Computed values

ScNb3O6 (space group No. 193) by HSE06 → mean atomic volume 11.7 Å3/atom
A15 Nb3Sn (space group No. 223) by r²SCAN → formation energy -0.23 eV per atom; vs measured: NbSn0.3333 (alloy, Pm-3n): formation enthalpy = -21.59 kJ/mol (298 K, Knudsen effusion mass spectrometry at high temperature)